Computed values

Calculations on ordered LiSe0.75S0.25 (space group P3m1) with DFT (r2SCAN) yield a hole mass (harmonic mean over directions) of 0.780 m_e. With r2SCAN+rVV10, we obtain for BaO6Ta2 (space group P4/mmm) a formation energy of -3.27 eV per atom. Calculations on Al5Sb3Se3 (space group Pmm2) with hybrid DFT (HSE06) yield a lattice constant a of 4.164 Å, a lattice constant b of 12.46 Å, a lattice constant c of 6.031 Å, a density of 3.910 g/cm³ and a mean distance to the nearest neighbour of 2.471 Å. With hybrid DFT (HSE06), we obtain for Al2O4Zn spinel (uniaxial ε_[110] = -2.25%, ε⊥ = 0) (remark: without LO-TO splitting) a highest zone-center phonon of 806 cm⁻¹. As measured, unstrained Al2O4Zn (Fd-3m) has a highest zone-centre phonon of 758 cm⁻¹ (single crystal, Raman). With DFT (r2SCAN), we obtain for Ni2Ga2Al (space group P-3m1) (-1% biaxial strain in the (0001) plane) a volume of 13.3 Å³ per atom. Calculations on Zr4ZnInN2 (space group P-6m2) with DFT-LDA yield a calculated band gap of 0.00 eV. With r2SCAN+D3(BJ), we obtain for B3GaN4 (space group P-43m) a hole mass (harmonic mean over directions) of 0.653 m_e and an energy of mixing from GaN and BN in the F-43m structure of 380.6 meV/atom. With optB88-vdW, we obtain for SrTe (space group P63/mmc) (at 4.5 GPa) (remark: without LO-TO splitting) a highest zone-center phonon of 183 cm⁻¹. With DFT (r2SCAN), we obtain for Sc2CH2 (space group P-3m1) (biaxially strained by -0.5% in the (0001) plane) a density of states within about 0.2 eV of the Fermi level of 0.110 states/eV per atom, an energy relative to the unstrained cell of 0.491 meV/atom and a mean in-plane stress, positive in tension of -1.497 GPa. Calculations on PbSe2Sn (space group P4/mmm) with BEEF-vdW yield a volume of 29.9 Å³ per atom. With MACE-MPA-0 (machine-learned potential), we obtain for NiScZn4 (space group P-6m2) a lowest optical phonon at the zone centre (negative if imaginary) of 33.45 cm⁻¹. Calculations on NaCl-type NTh with hybrid DFT (HSE06) yield a density of states within about 0.2 eV of the Fermi level of 0.384 states/eV per atom and a mean Fermi velocity of 9.245 10⁵ m/s. With DFT (r2SCAN), we obtain for ordered Ge0.75Sn0.25 (space group P3m1) a formation energy of 0.10 eV per atom. Calculations on Al2CoTi (space group Cmmm) with WC yield a density of states within about 0.4 eV of the Fermi level of 0.759 states/eV per atom. With DFT-LDA, we obtain for Ir4Pt (space group I4/m) a density of states within about 0.4 eV of the Fermi level of 1.028 states/eV per atom. With GAM, we obtain for MgTe3Zn2 (space group Imm2) a formation energy of -0.36 eV per atom. Calculations on MoV (space group P4/nmm) (4:4 superlattice) with DFT (r2SCAN) yield a density of states within about 0.4 eV of the Fermi level of 0.890 states/eV per atom. With HSE12s, we obtain for Sc3Se2S (space group Immm) a calculated band gap of 0.00 eV. Calculations on BaMg2S3 (space group P-3m1) with DFT (r2SCAN) yield a volume of 22.0 Å³ per atom. With DFT (PBEsol), we obtain for ordered Ga0.25Al0.75P0.5Sb0.5 (space group R3m) a volume of 24.5 Å³ per atom. Calculations on γ-CsI3Pb (space group Pnma) (uniaxially strained by -1.6% along [100]) with DFT (r2SCAN) yield an energy relative to the unstrained cell of 0.364 meV/atom and a uniaxial stress, positive in tension of -0.159 GPa. Calculations on GdO4V (space group P4/nbm) with CHGNet 0.3.0 (machine-learned potential) yield a volume of 12.5 Å³ per atom. Experimentally, GdO4V (I41/amd) has a volume of 13.86 Å³/atom (293 K, diffraction). Calculations on HfS4Se2Ta2 (space group P-3m1) with rVV10 (remark: without LO-TO splitting) yield a highest zone-center phonon of 338 cm⁻¹. Calculations on Al3Ni5 (space group Cmmm) with PET-OMAD-S (machine-learned potential) yield a volume of 11.3 Å³ per atom. With BEEF-vdW, we obtain for NbS2Se2Sn (space group P-6m2) a lowest optical phonon at the zone centre (negative if imaginary) of -30.16 cm⁻¹. With DFT-LDA, we obtain for gamma-AlTi (space group P4/mmm) (remark: without LO-TO splitting) a highest zone-center phonon of 319 cm⁻¹. Calculations on Au4In5Mg3 (space group P-43m) with HISS yield a density of states within about 0.4 eV of the Fermi level of 0.320 states/eV per atom. Calculations on Ga4AlP4As (space group Imm2) with WC yield a hole mass (harmonic mean over directions) of 0.222 m_e. With HISS+SOC, we obtain for Al2SiTi (space group I4/mmm) a lowest optical phonon at the zone centre (negative if imaginary) of 219.8 cm⁻¹. With DFT (r2SCAN), we obtain for ordered Ni5Sn0.5Ge0.5 (space group C2/m) a formation energy of -0.07 eV per atom. With hybrid DFT (HSE06), we obtain for AlGeLa2 (space group C2) a volume of 28.1 Å³ per atom. Calculations on AgAuCu (space group I4mm) with HISS+SOC yield a density of states within about 0.2 eV of the Fermi level of 0.188 states/eV per atom and a mean Fermi velocity of 14.11 10⁵ m/s.